DFT results

Ta4WRu [P4/mmm] was studied in TPSS, where its cell volume per atom equals 16.8 Å3/atom.
Within SevenNet-l3i5 (machine-learned potential), CaCuF₄ [P2₁/c] is found to have a cell volume per atom of 14.4 Å3/atom. As measured, CaCuF4 (I4/mcm) has a volume of 12.43 Å³/atom (diffraction).
Ag2HgGeSe3Te [Cm] was studied in r2SCAN meta-GGA, where its cell volume per atom equals 27.8 Å3/atom.
BGa₃Sb₄ [R3m] was studied in PET-OMat-S (machine-learned potential), where its cell volume per atom equals 27.0 Å3/atom.
Ga7PBi6 [I-4m2] was studied in r2SCAN meta-GGA, where its cell volume per atom equals 30.1 Å3/atom.
As₂Ga₂InN [Imm2] was studied in PET-OMAD-S (machine-learned potential), where its cell volume per atom equals 19.9 Å3/atom.
Within DFT (PBEsol), Si₂Sn [I4̄m2] is found to have a cell volume per atom of 24.4 Å3/atom.
Within r2SCAN meta-GGA, IrRh₂Ti₃ [P4/mmm] is found to have a cell volume per atom of 14.8 Å3/atom.
Within r2SCAN meta-GGA, AsB₃N₂ [I4̄m2] (uniaxial strain ε = +0.75% along [110]) is found to have a cell volume per atom of 8.2 Å3/atom.
Within r2SCAN meta-GGA, yttrium monoaluminate [P3m1] (-3% biaxial strain parallel to (0001)) is found to have a cell volume per atom of 11.9 Å3/atom. As measured, unstrained YAlO3 (P63/mmc) has a volume of 12.34 Å³/atom (diffraction).
Cu₂S₃Si [Cmc2₁] (-2% biaxial strain parallel to (001)) was studied in r2SCAN meta-GGA, where its cell volume per atom equals 17.0 Å3/atom.
Within r2SCAN meta-GGA, Be3N2 [P63/mmc] (-1.2% biaxial strain in the (0001) plane) is found to have a cell volume per atom of 6.6 Å3/atom. When unstrained Be3N2 (Ia-3) is measured, the volume is 6.75 Å³/atom (diffraction).